DFT results

- indium gallium sulfide InGaS2 (R3m, rhombohedral), nanosheet, number of layers: 2: r2SCAN+D3(BJ) cleaving energy 0.3 J/m^2
- scandium yttrium nitride Sc2YN3 (P-3m1, trigonal), neutral Sc-on-Y antisite defect (Sc(Y)), 24-atom cell, chemical potentials of the pure elements: PET-MAD-S 1.6 (machine-learned potential) energy of formation -0.5 eV
- Hf4C3N (R-3m, rhombohedral), Cl-for-C substitution (Cl(C)) (site 2 of 2), 1 of 12 replaced: GGA-PBE electronic density of states near the Fermi level (within about 0.4 eV) 0.234 states/eV per atom
- FeRh (iron rhodium), (110) thin film, approximately 10 Å thick: GGA-PBEsol magnetization M 2.1 Bohr magnetons per atom
- Zn2Li2PAs (R3m, rhombohedral), S-for-P substitution (S(P)), biaxially strained by +1.2% in the (0001) plane ({111} in cubic notation), substituted fraction 1/4: GGA-PBE energy of substitution 0.2 eV
- orthorhombic GeS (Pnma), sheet, 1 layer: DFT-LDA ionization potential (IP) 5.2 eV [measured: GeS (orthorhombic layered, Pnma): ionisation energy 5.74 eV (XPS)]
- GaIn5Te4Se2, nanosheet: SevenNet-0 (machine-learned potential) E_f -0.4 eV/atom
- TaSi2C3 (11-20) surface (P3m1, trigonal), 9.5 Å thick film: GGA-PBEsol surface formation energy 2.2 J/m^2
- cesium rubidium fluoride Cs3RbF4 (Pm-3m, cubic), Ag-for-Rb substitution (Ag(Rb)), 1 of 4 replaced: PET-OMAD-S+D3(BJ) (machine-learned potential) energy of substitution 4.4 eV
- hafnium zirconium oxide HfZr3O8 (Pmm2, orthorhombic), F-for-O substitution (F(O)) (site 1 of 6), 12.5% F doping: GGA-PBE lattice parameter a 3.597 Å, unit cell dimension b 7.305 Å, c-axis length 5.242 Å, mean distance between the dopant and its 2 nearest neighbours 2.150 Å, volumetric strain based on volume per atom -0.274 %
- NbPS (Immm, orthorhombic), neutral S-on-Nb antisite defect (S(Nb)), 30-atom supercell: GGA-PBE electronic density of states near the Fermi level (within about 0.4 eV) 0.391 states/eV per atom
- zinc-blende indium arsenide (F-43m, cubic): GGA-PBEsol (remark: doubtful: the k-mesh, or the interpolation on it, may be too coarse) modulus of rigidity (Hill average) 18.68 GPa, Hill Young's modulus EH 50.43 GPa, elastic stiffness constant C11 73.84 GPa, elastic stiffness constant C12 46.84 GPa, elastic stiffness constant C44 23.23 GPa, Poisson's ratio (Hill) 0.349 [measured: shear modulus 28 GPa, Young's modulus 74 GPa, C11 83.3 GPa (cubic, 298 K), C12 45.26 GPa (single crystal, 293 K), C44 39.59 GPa (zinc blende, 300 K), Poisson's ratio 0.3]